First-principles data

Within hybrid DFT (HSE06), LiBa4BiTe3 in Pmmn is found to have a theoretical minimum direct band gap of 1.63 eV and a theoretical electronic band gap E_g with SOC included of 1.17 eV.
Within hybrid DFT (HSE06), Ga2ZnMgS5 in P3m1 is found to have a theoretical minimum direct band gap of 0.36 eV, a ρ of 3.38 g cm⁻³ and a signed distance to the hull of all other phases (positive above) of 79 meV per atom.
Cd2I3Br in Cmc2_1 was studied in hybrid DFT (HSE06), where its theoretical minimum direct band gap equals 3.90 eV, its theoretical electronic band gap E_g with SOC included equals 3.60 eV, its ρ equals 3.79 g cm⁻³ and its signed distance to the hull of all other phases (positive above) equals 10 meV per atom.
Within hybrid DFT (HSE06), H6SiC2P2O6 in R-3 is found to have a theoretical minimum direct band gap of 6.92 eV.
Within HSEsol, La2ZnO2Te2 in P-4m2 is found to have a theoretical minimum direct band gap of 2.66 eV, a theoretical electronic band gap E_g with SOC included of 2.12 eV, a ρ of 6.52 g cm⁻³ and a signed distance to the hull of all other phases (positive above) of 28 meV per atom.
Within DFT (r2SCAN), calcium tungsten oxide in Pbcn is found to have a theoretical minimum direct band gap of 4.21 eV.
two-layer pseudowollastonite (CaSiO3) in C2/c was studied in hybrid DFT (HSE06), where its theoretical minimum direct band gap equals 6.62 eV.
Within hybrid DFT (HSE06), V3RhS4 in C2/m is found to have a theoretical minimum direct band gap of 0.28 eV.
Rb3Li2SiAs3 in C2/m was studied in HSE06+D3, where its theoretical minimum direct band gap equals 2.24 eV, its theoretical electronic band gap E_g with SOC included equals 1.98 eV, its ρ equals 3.97 g cm⁻³ and its signed distance to the hull of all other phases (positive above) equals -22 meV per atom.
PbC2O6 in R-3 was studied in hybrid DFT (HSE06), where its theoretical minimum direct band gap equals 3.67 eV and its theoretical electronic band gap E_g with SOC included equals 2.86 eV.
Within hybrid DFT (HSE06), Sc6WN8 in R-3m is found to have a theoretical minimum direct band gap of 1.63 eV.
Sr2Si5N8 in Pnma was studied in hybrid DFT (HSE06), where its theoretical minimum direct band gap equals 4.64 eV. Experiment gives Sr2Si5N8 (orthorhombic, Pmn21) a band gap of 4.68 eV (powder, diffuse reflection spectroscopy).
AlGaSe3 in R3m was studied in hybrid DFT (HSE06), where its theoretical minimum direct band gap equals 2.32 eV.
Within hybrid DFT (HSE06), TaIn4F9 in P-43m is found to have a theoretical minimum direct band gap of 1.74 eV.
Within hybrid DFT (HSE06), Ta7EuO19 in P6_322 is found to have a theoretical minimum direct band gap of 2.77 eV.
Within hybrid DFT (HSE06), B4AsP3 in P-43m is found to have a theoretical minimum direct band gap of 1.91 eV.